Simulation summary

At the a test of r²SCAN's magnetic order (no splitting calculated) level, MnO2H (#7) shows an average altermagnetic spin splitting (HSE06) of 0.000 eV.
At the r²SCAN+rVV10 level, Au2O4C (#2) shows a ρ of 8.13 g/cm³, a decomposition energy ΔE_d (compound minus competing phases) of 83 meV atom⁻¹ and a cohesive energy E_c of 4.41 eV atom⁻¹.
At the r2SCAN level, GdZr4N5 (P4/nmm) (remark: the magnetic order is undecided) shows a net magnetic moment μ of 0.00 μB per atom.
At the PBE level, CuNiMg2 (#225) shows a ρ of 4.76 g/cm³, a decomposition energy ΔE_d (compound minus competing phases) of 55 meV atom⁻¹, a cohesive energy E_c of 2.93 eV atom⁻¹ and a DOS(E_F) of 0.44 per eV per atom.
At the r²SCANh level, TaY3O7 (#20) shows a computed E_g of 4.98 eV.
According to r2SCAN, VCsTeO6 (#46) has a rigidity modulus of 78 GPa and a Young's modulus E of 191 GPa.
According to rev-vdW-DF2, ZrTiBr (P-3m1) has an atomic volume of 21.7 Å^3/atom.
According to r²SCAN+U, Ba3VO6B (#2) has an E_form of -2.93 eV atom⁻¹.
At the r²SCANh level, CaSn(BO3)2 (R-3) shows a computed smallest direct band-gap energy E_g,dir of 6.14 eV, a computed electronic band gap E_g with SOC included of 5.76 eV, a ρ of 4.20 g/cm³ and a decomposition energy ΔE_d (compound minus competing phases) of -16 meV atom⁻¹. Experimentally, it has a density of 4.22 g/cm³ (nordenskioldine, dolomite type, calculated from cell, X-ray).
At the r²SCAN disordered spins, mean field level, tetragonal Cr2CuO4 (#141) (transition: Curie) shows a mean-field estimate of the Curie point from a disordered-spin calculation of 267 K.
At the HSE06 level, BiAgP2Se6 (#148) shows a computed E_g of 2.05 eV. In the lab, it shows a band gap of 1.44 eV (single crystal, optical transmission).
According to LDA, NiBO3 (#148) (compare: mixture) has a computed LDA band gap of 0.00 eV.
According to r²SCAN+U, WPbCa2O6 (#15) has a net magnetic moment μ of 0.00 μB per atom.
According to RPBE against the same mixture, HfCaSr3O6 (#167) (compare: mixture) has an energy above the competing-phase mixture (RPBE) of 36 meV atom⁻¹.
According to r²SCAN+rVV10, Ni4CaNaAs4 (#123) has an E_form of -0.56 eV atom⁻¹.
At the r2SCAN level, Li3NbO4 (Pmn21) shows a ρ of 3.31 g/cm³, a decomposition energy ΔE_d (compound minus competing phases) of 21 meV atom⁻¹ and a cohesive energy E_c of 5.42 eV atom⁻¹.
According to r2SCAN, NaSi2O5H (#1) has an E_form of -2.52 eV atom⁻¹.
At the PBE level, RhLaS3 (#62) shows an E_form of -1.34 eV atom⁻¹.
At the r2SCAN level, SnAg2BaS4 (#23) shows a ρ of 4.90 g/cm³, a decomposition energy ΔE_d (compound minus competing phases) of -44 meV atom⁻¹ and a cohesive energy E_c of 3.79 eV atom⁻¹. In the lab, SnAg2BaS4 (I222) shows a density of 4.99 g/cm³ (orthorhombic, single crystal, X-ray density).
According to r²SCAN+U, Mo2FeMgO8 (#3) has an atomic volume of 11.2 Å^3/atom.
According to PBE, FeK2F6 (#139) has an E_form of -2.44 eV atom⁻¹.
According to r²SCAN+rVV10, GaSi6P (#82) has an atomic volume of 20.0 Å^3/atom.
At the r2SCAN level, KMn(SeO4)2 (P-1) shows a maximum spin polarization of the current over all directions of 0.0 %, a largest altermagnetic band splitting of 0.00 eV and an average altermagnetic spin splitting of 0.000 eV.
At the r2SCAN level, RuTi4Si3 (#140) shows a rigidity modulus of 129 GPa and a Young's modulus E of 312 GPa.